Crystal & Space group & Case & Theory & Remark & Result & experiment \\
\hline
inverse perovskite Ba3PbO & - & (001) biaxial strain, ε = -2.4% & PBE+D3(BJ) & - & volume 32 Å³ per atom & unstrained Ba3PbO (Pm-3m): volume 32.54 Å³/atom (diffraction) \\
magnetite (iron(II,III) oxide) & Fd-3m, no. 227 & - & LDA & not the ground state & density of states within about 0.4 eV of the Fermi level 1.046 states/eV per atom; spin polarisation near the Fermi level -26.15 %; largest spin moment on one atom 3.457 μB & ordered moment 3.82 μB (for Fe, A site, polarized neutron diffraction) \\